Computed values

crystal; space group; system; theory; remark; result; experiment
Cu2InAlS2TeSe; P1, #1; 1:1 superlattice; SCAN; doubtful: it includes the strain energy of another functional's geometry; formation energy -0.61 eV per atom; -
Na2SrSe2; P-3m1; -; HSE06 hybrid DFT; -; formation energy -1.60 eV per atom; -
Co2Cu3Pd3; Pmmn, #59; 2:2 superlattice; HSE06 hybrid DFT; -; volume 13.5 Å³ per atom; -
Ti2Sn; P63/mmc; -; r2SCAN meta-GGA; -; density of states within about 0.4 eV of the Fermi level 0.782 states/eV per atom; -
Ag2AlGaS4; P3m1, #156; 2:2 superlattice; HSE06 hybrid DFT; -; mean electron effective mass 0.42 electron masses; -
KAu2As; I-42d, #122; -; SCAN; doubtful: it includes the strain energy of another functional's geometry; formation energy -0.40 eV per atom; -
MnFePtNi3; Pmmm; 2 + 2 superlattice; r2SCAN meta-GGA; doubtful: it includes the strain energy of another functional's geometry; formation energy -0.12 eV per atom; -
HfMn2Co2Zn; Imm2, #44; 1:1 superlattice; WC; not the ground state; net magnetic moment 0.50 μB per atom; -
ordered MoSi0.5Ge1.5; Amm2, #38; -; r2SCAN-L; -; density of states within about 0.4 eV of the Fermi level 0.206 states/eV per atom; -
L12 TaRh3; -; -; r2SCAN+rVV10; doubtful: it includes the strain energy of another functional's geometry; formation energy -0.64 eV per atom; -
ordered Mg0.5Zn0.5O; P3m1, #156; 1:1 superlattice; HSE06 hybrid DFT; -; "density 4.255 g/cm³; mean distance to the nearest neighbour 1.975 Å; lattice constant a 3.266 Å; lattice constant c 5.141 Å; mean distance from Zn to its 4 nearest neighbours 1.984 Å; mean distance from Mg to its 4 nearest neighbours 1.970 Å"; -
AmOCl; P4/nmm, #129; -; TM; -; largest spin moment on one atom 5.983 μB; -
Sc4CuAuZnAl; P3m1, #156; 3:3 superlattice; r2SCAN meta-GGA; -; volume 18.7 Å³ per atom; -
YCu3P2; P-3m1, #164; -; WC; -; density of states within about 0.4 eV of the Fermi level 0.109 states/eV per atom; -
Rh2PtTi2Al2; R3m; 1 + 1 superlattice; PET-OMat-S (machine-learned potential); -; elastic Debye temperature 377.1 K; -
Cs2Tl2NiPdSe4; Pmm2; 1 + 1 superlattice; GGA-PBEsol; -; volume 28.4 Å³ per atom; -
ZrCuSiAs-type LaZnAsO; -; -; TASK; -; "onset of strong absorption (10 per μm) 3.251 eV; reflectance at 589 nm 24.87 %; refractive index at 589 nm 2.990; extinction coefficient at 589 nm 0.002; refractive index at 193 nm 1.829; extinction coefficient at 193 nm 2.097"; -
ordered InSe0.5S0.5; P4/nmm, #129; 4:4 superlattice; HSE12s; -; volume 23.8 Å³ per atom; -
chalcopyrite CuAlS2; I-42d, #122; -; HSE06+BSE; -; "reflectance at 589 nm 19.14 %; refractive index at 589 nm 2.555"; refractive index = 2.4 (chalcopyrite)
PtZn3; I4/mmm, #139; -; PET-OMat-S (machine-learned potential); -; formation energy -0.40 eV per atom; -
CoNi; P4/nmm, #129; 2:2 superlattice; TM; -; net magnetic moment 1.17 μB per atom; CoNi (alloy, Fm-3m): saturation moment per atom = 1.235 μB (magnetic induction)
CaMgSbI; -; sheet; r2SCAN meta-GGA; doubtful: it includes the strain energy of another functional's geometry; formation energy -1.30 eV per atom; -
VCoGe2; P4/nmm, #129; -; HSE06 hybrid DFT; -; computed band gap 0.00 eV; -
AuIn; Pnma, #62; -; MACE-MPA-0 (machine-learned potential); -; formation energy -0.22 eV per atom; AuIn (phase not stated): formation enthalpy = -10.8 kcal/mol, or -0.234 eV/atom (298.15 K)
LaScPd2InGa; P2/m, #10; 1:1 superlattice; rMS-RPBEl; doubtful: it includes the strain energy of another functional's geometry; formation energy -0.83 eV per atom; -
Cu3Sn; P63/mmc; -; r2SCAN meta-GGA; -; formation energy 0.03 eV per atom; Cu3Sn (ε): formation enthalpy = -33 kJ/mol (298 K)
PtAuAl; Cmme, #67; 2:2 superlattice; GGA-PBEsol; -; bulk modulus 181 GPa; -
full-Heusler TiCo2Si; -; -; r2SCAN meta-GGA; -; volume 11.7 Å³ per atom; -
NbPd; P4/nmm, #129; -; GGA-PBEsol; -; formation energy -0.29 eV per atom; -
SrY2Se2S2; P2/m; 3 + 3 superlattice; MS2; -; computed band gap 1.71 eV; -
Ca2Rh2SiGeN2; P21/m, #11; 2:2 superlattice; HSE06 hybrid DFT; -; density of states within about 0.4 eV of the Fermi level 0.139 states/eV per atom; -
ScSb; P63/mmc, #194; -; HSE06 hybrid DFT; -; computed band gap 0.00 eV; -